First-principles data

formula & symmetry & system & theory & mean atomic volume [A^3/atom] & experiment \\
\hline
ordered In$_{0.25}$Al$_{0.75}$P$_{0.25}$As$_{0.75}$ & Pmm2, #25 & -3% uniaxial strain parallel to [010] & PET-MAD-S 1.6 (machine-learned potential) & 23.2 & - \\
ordered GaP$_{0.4}$Sb$_{0.6}$ & R3m, #160 & - & HSE06 & 25.4 & - \\
La$_{2}$CoCuC & P4/mmm, #123 & - & PBEsol & 19.6 & - \\
ordered ZnS$_{0.2}$Se$_{0.8}$ & R3m, #160 & +1.2% (11$\bar{2}$0) biaxial strain & MACE-MPA-0+D3(BJ) (machine-learned potential) & 22.5 & - \\
LaBiIn2O6 & Imm2 & - & PBEsol & 13.9 & - \\
Mg$_{3}$GaC & Pm$\bar{3}$m, #221 & - & WC & 17.1 & - \\
pyrite-type PbO$_{2}$ & - & - & r²SCAN & 13.0 & PbO2 (P42/mnm): volume 13.88 Å³/atom (diffraction) \\
YPd$_{2}$In & P6$_{3}$/mmc, #194 & under 9 GPa pressure & PBEsol & 18.4 & - \\
Hg$_{5}$Cu & P4/mmm, #123 & - & PBEsol & 20.7 & - \\
LaSi$_{2}$NbO$_{8}$ & I$\bar{4}$m2, #119 & - & PBEsol & 11.8 & - \\
Ca$_{4}$P$_{2}$HI & R$\bar{3}$m, #166 & - & r²SCAN+SOC & 25.7 & - \\
ordered CoNiAs$_{0.75}$P$_{0.25}$ & I4mm, #107 & - & HSE06 & 11.7 & - \\
SnHgTeSe & Cm, #8 & - & r²SCAN & 33.1 & - \\
Nb$_{4}$Au & Fmmm, #69 & - & PET-OMAD-S (machine-learned potential) & 17.3 & - \\
ordered Hf$_{0.5}$Zr$_{0.5}$SeTe & Cm, #8 & +1.5% (100) biaxial strain & HSE06+D3(BJ) & 26.5 & - \\
Cr3Si-type Nb$_{3}$Rh & - & - & PBEsol & 16.7 & volume 16.73 Å³/atom (diffraction) \\